Computed values

formula, space group, case, method, remark, result, measured
rhombohedral titanium disulphide (TiS₂), No. 166, -, r²SCAN+D4 with independent particles and HSE06's gap, -, polarization anisotropy of the absorption onset 0.44 eV, -
lithiated spinel lithium cobalt dioxide, -, -, r²SCAN+rVV10, -, theoretical VBM–CBM gap 1.97 eV, -
cubic Rb₂AgAsCl₆, No. 225, -, r²SCAN+rVV10, -, volume 26.9 A^3/atom, -
lorenzenite (Na₂Ti₂Si₂O₉), -, -, HSE06, -, theoretical minimum direct energy gap 5.19 eV; ρ 3.44 g cm⁻³; energy relative to the most stable decomposition products -13 meV/atom, "density 3.43 g/cm³ (ramsayite, mineral specific gravity)"
hexagonal Y₅NiPb₃ intermetallic, No. 193, -, PBEsol, -, average linear CTE at 300 K from full quasi-harmonic PBEsol calculations 12.6 10⁻⁶/K; PBEsol thermal expansion mode cancellation ratio −α_neg/α_pos at 300 K 0.0 %, -
orthorhombic Sr₃SiO, No. 62, -, HSE06, -, theoretical VBM–CBM gap 0.76 eV, "band gap 0.84 eV (powder, diffuse reflectance)"
RbAsN2, I-42d, -, r²SCAN, -, ΔH_f 0.07 eV per atom, -
orthorhombic Sr(OH)₂·H₂O, No. 26, -, r²SCAN, -, ρ 3.10 g cm⁻³; energy relative to the most stable decomposition products -13 meV/atom; cohesive energy per atom 4.10 eV per atom, -
monoclinic mercury selenogallate (HgGa₂Se₄), No. 12, -, HSE06+D3, -, theoretical VBM–CBM gap 0.95 eV, "HgGa2Se4 (I-4): band gap 1.8 eV (powder, 295 K, diffuse reflectance)"
trigonal AgHg₂SbF₆, No. 162, -, "r²SCAN+rVV10, from the optical spectrum", -, Drude plasma frequency 4.38 eV, -
Zr2SiSb3, P4/nmm, -, r²SCAN+rVV10, -, ΔH_f -0.57 eV per atom, -
rhombohedral Ag₄TeS₇, No. 146, -, r²SCAN, -, ΔH_f -0.06 eV per atom, -
Cd3IBr5, Pmn21, -, r²SCAN, -, volume 31.8 A^3/atom, -
monoclinic BiBr₂Cl, No. 12, -, r²SCAN+rVV10, -, magnetization M 0.00 μ_B/atom, -
monoclinic NbSe₂Br₂, No. 12, -, an optimally tuned hybrid (PBE-based), -, optimally tuned short-range exact-exchange fraction 8.8 %; ⟨r²⟩ − ⟨r⟩² of the Wannier function used for tuning 3.41 Å², -
tetragonal potassium trifluorocuprate(II) (KCuF₃), No. 127, -, r²SCAN, -, theoretical VBM–CBM gap 1.24 eV, -
hexagonal HgXe₃, No. 194, -, HSE06, -, theoretical minimum direct energy gap 5.37 eV, -
orthorhombic LaAl₃P₄ (lanthanum aluminum phosphide), No. 40, -, "r²SCAN, static, by perturbation theory", -, static powder d_eff 107.07 pm/V; largest static nonlinear optical coefficient d for parallel polarisations 153.11 pm/V, -
orthorhombic BiBrF₂, No. 39, -, r²SCAN+rVV10, -, ΔH_f -1.79 eV per atom, -
tetragonal SrRh₂Zn₂ intermetallic, No. 139, -, r²SCAN, -, volume 18.9 A^3/atom, -
trigonal YGeI, No. 164, compare: mixture, PBE, -, equilibrium volume V_0 (GGA-PBE) 32.68 A^3/atom; formation energy (DFT-PBE) -0.992 eV per atom, -
tetragonal BaGaAl₃ intermetallic, No. 107, "wavelength: 250, thickness: 10", "PBEsol, for the best-conducting or the mean polarisation", above a zero of ε1 at 1.19 eV that is too damped to count, first plasmon energy E_p (best-conducting or mean polarisation) 11.71 eV, -
hexagonal NaNbTe₂ (sodium niobium telluride), No. 194, -, "r²SCAN+rVV10 with independent particles and G0W0's gap, at 1064 nm", -, birefringence Δn at 1064 nm for a photon energy below the direct gap 1.433; refractive index at 1064 nm (for photon energies below the direct gap) 4.17, -
HgICl, Cmc21, -, r²SCAN+rVV10, -, ρ 5.96 g cm⁻³; energy relative to the most stable decomposition products 18 meV/atom; cohesive energy per atom 1.74 eV per atom, -